Zn(NO3)2·2H2O (P21/c): calculated and measured properties

### Formation energy
| source | value | notes |
|---|---|---|
| measured | -264.94 kcal/mol for Zn(NO3)2(H2O)2, or -0.76593 eV/atom | formation enthalpy, 298 K |
| measured | -265.36 kcal/mol for Zn(NO3)2(H2O)2, or -0.76714 eV/atom | formation enthalpy, 298.15 K |
| measured | -1110.4 kJ/mol for Zn(NO3)2(H2O)2, or -0.76723 eV/atom | formation enthalpy |
| r²SCAN+D4 | -0.816 eV/atom | calculated |
| r²SCAN+rVV10 | -0.833 eV/atom | calculated |

### Volume
| source | value | notes |
|---|---|---|
| measured | 9.81 Å³/atom | diffraction |
| r²SCAN+D4 | 9.39 Å³/atom | calculated |
| r²SCAN+rVV10 | 9.23 Å³/atom | calculated |